compound & space group & case & method & remark & result & measured \\
\hline
Na2Ta2Se3S & P3m1 & - & r²SCAN & - & volume per atom 20 Å³ per atom & - \\
FeRh3Al2 & P4/mmm & -2.4% biaxial strain in the (001) plane & EV93 & - & DOS near EF (about ±0.2 eV) 0.478 states/eV per atom; spin polarization around the Fermi energy -55.97 %; highest spin magnetic moment among all atomic sites 3.174 Bohr magnetons; MAE (positive for easy axis) 0.001 meV atom⁻¹; magnetocrystalline anisotropy energy per unit volume (positive values favor an easy axis) 0.017 MJ/m³; atomic orbital magnetic moment (most magnetic element) 0.049 Bohr magnetons & - \\
La4O3 & I4/mmm & -0.5% biaxial strain in the (001) plane & r²SCAN & - & DOS near EF (about ±0.2 eV) 0.630 states/eV per atom; ΔE vs. the undeformed cell 0.511 meV atom⁻¹; mean in-plane stress σ∥ (positive = tensile) -0.962 GPa & - \\
TiCo2Ni & I-4m2 & - & PBEsol & - & magnetization M 0.5 μB per atom & - \\
MnFeCo3PtNi2 & P2/m & +3.6% biaxial strain in the (001) plane, other dimensions held & r²SCAN & - & DOS near EF (about ±0.2 eV) 0.631 states/eV per atom; spin polarization around the Fermi energy -53.65 %; highest spin magnetic moment among all atomic sites 3.564 Bohr magnetons & - \\
Ru2FeAl & Fm-3m & -1.6% biaxial strain in the (110) plane & PBEsol & not the ground state & magnetization M 0.7 μB per atom & - \\
SrBiFeNbO6 & R3 & -1.5% biaxial strain in the (0001) plane & PBEsol+DMFT & - & largest lasting magnetic moment of any d shell in the paramagnetic regime 3.815 Bohr magnetons; largest instantaneous d-shell moment m_inst 3.843 Bohr magnetons & - \\
V2Au3Zn & P4/mmm & - & LDA & doubtful: it includes the strain energy of another functional's geometry & formation energy per atom 0.0 eV per atom & - \\
lutetium sulfide & R-3m & -1% biaxial strain in the (0001) plane & HSE06+D3 & - & CBM effective mass 0.55 m_e & - \\
RuCu4Ag4 & I4/mmm & - & r2SCAN+rVV10 & - & magnetization M 0.2 μB per atom & - \\
Ba2Zn2In & C2/c & - & HSE06 & - & DOS near EF (about ±0.2 eV) 0.577 states/eV per atom & - \\
WCrCo6 & Pmm2 & - & r²SCAN & doubtful & volume per atom 11 Å³ per atom & - \\
Pd3Au2Ga2 & C2/m & - & PET-OMAD-S (machine-learned potential) & without LO-TO splitting & top zone-centre optical mode 217 cm^-1 & - \\
Pd2Pt6Ga & Imm2 & - & PET-MAD-S 1.6 (machine-learned potential) & - & G_VRH 46.36 GPa; modulus of elasticity (Hill average) 129.3 GPa; Voigt-Reuss-Hill Poisson ratio ν_VRH 0.394; polycrystalline longitudinal elastic wave velocity vl 3.861 km s⁻¹; S-wave velocity of the polycrystalline material 1.614 km s⁻¹; elastic Debye temperature θD 220.1 K & - \\
SnSiP2 & I-42d & - & optB88-vdW & - & formation energy per atom 0.0 eV per atom & - \\
β-O & R-3m & - & PBEsol+D3(BJ) & - & magnetization M 1.0 μB per atom & - \\
FeCoAl & I4mm & - & r²SCAN & doubtful & formation energy per atom -0.3 eV per atom & - \\
Ti6IrBi & Pm-3 & - & vdW-DF-cx & - & DOS near EF (about ±0.2 eV) 1.136 states/eV per atom & - \\
PdIn & C2/m & - & MS2 & doubtful: it includes the strain energy of another functional's geometry & formation energy per atom -0.5 eV per atom & PdIn (Pm-3m): formation enthalpy -122.8 kJ/mol (powder, 320 K, liquid-tin solution calorimetry) \\
Cr2TaZrC4 & P2/m & on the lattice of Cr2TaNbC4 & vdW-DF2 & - & magnetization M 0.4 μB per atom & - \\
MgSnZnSe3 & P3m1 & - & TM & doubtful: the cell isn't fully relaxed & volume per atom 22 Å³ per atom & - \\
alpha-quartz silica & - & +3.6% shear strain between [11-20] and [0001] & DD-RSH-CAM & - & calculated VBM–CBM gap 10.7 eV & unstrained SiO2 (quartz, P3121): band gap 9.0 eV (approximate) \\
indium(I) selenide & P63/mmc & - & HSE06 & doubtful: it includes the strain energy of another functional's geometry & formation energy per atom -0.3 eV per atom & - \\
NaAgS & Cmme & - & TASK & - & CBM effective mass 0.41 m_e & - \\